Simulation summary

When Li5PS (P4/mmm) is calculated with PBEsol+D3(BJ), the E_f is -1.03 eV/atom.
When ZrTaGaC (P-3m1) is calculated with DFT-HSE06, the V/N is 15.4 Å³/atom.
When tungsten hemicarbide (P-31m) is calculated with DFT-HSE06, the DOS near EF (about ±0.2 eV) is 0.435 states/eV per atom.
We ran MACE-MPA-0+D3(BJ) (machine-learned potential) on CsLiMgS2 (I-4m2) and found that its softest optical mode frequency at q = 0 (negative if unstable) is 62.76 1/cm.
We ran PET-OMAD-S (machine-learned potential) on CaTlSbBr3Cl3 (P1) and found that its S-wave velocity of the polycrystalline material is 1.137 km/s and its Debye temperature derived from elastic moduli is 118.0 K.
We ran DFT-PBEsol on Ba2Rh2Zn (R-3m) (-2.4% biaxial strain in the (0001) plane) (remark: doubtful: two programs disagree under PBEsol) and found that its strain energy is 1.549 meV atom⁻¹.
When SrCa2Al2As4 (C2/m) is calculated with DFT-HSE06, the E_f is -1.03 eV/atom.
When AuInTe4 (C2/m) (biaxially strained by -1.5% in the (001) plane) is calculated with DFT-r2SCAN, the DOS near EF (about ±0.2 eV) is 0.385 states/eV per atom, the strain energy is 2.881 meV atom⁻¹ and the average in-plane stress (σxx + σyy)/2 (tensile > 0) is -1.027 GPa.
When TiCuAg (I4mm) is calculated with PET-OMat-S (machine-learned potential) (remark: without LO-TO splitting), the highest-frequency Γ mode without LO–TO splitting is 245 1/cm.
When Ru2CoPtNi2Al6 (I4mm) is calculated with DFT-r2SCAN, the V/N is 12.7 Å³/atom.
When Zn3Al (C2/m) is calculated with DFT (LDA), the calculated energy gap is 0.00 eV.
We ran DFT-PBEsol on Cu2InGaSe4 (I-4) and found that its E_f is -0.43 eV/atom.
We ran DFT-PBEsol on Ag2FeSnS4 (Fmm2) and found that its V/N is 21.8 Å³/atom. In experiments on Ag2FeSnS4 (I-42m), the volume is 22.57 Å³/atom (diffraction).
We ran DFT-r2SCAN on FeCo2NiB2 (Fmm2) and found that its a-axis length is 4.197 angstrom, its b lattice parameter is 7.131 angstrom, its c lattice constant is 7.029 angstrom, its density is 8.021 g/cm³, its average nearest-neighbor distance is 2.124 angstrom and its average bond length from Ni to its 15 closest atoms is 2.467 angstrom.
When diantimony triselenide (R-3c) is calculated with PET-MAD-S 1.6 (machine-learned potential) (remark: without LO-TO splitting), the highest-frequency Γ mode without LO–TO splitting is 193 1/cm. Measurements on Sb2Se3 (Pnma) find a highest zone-centre phonon of 213 cm⁻¹ (at 300 K, by Raman spectroscopy, on a single crystal).
When LaYO4 (P1) (biaxially strained by +4.5% in the (010) plane) is calculated with DFT-PBEsol, the softest optical mode frequency at q = 0 (negative if unstable) is 105.5 1/cm, the ⟨ε∞⟩ is 4.276 and the n∞ (orientational average) is 2.068.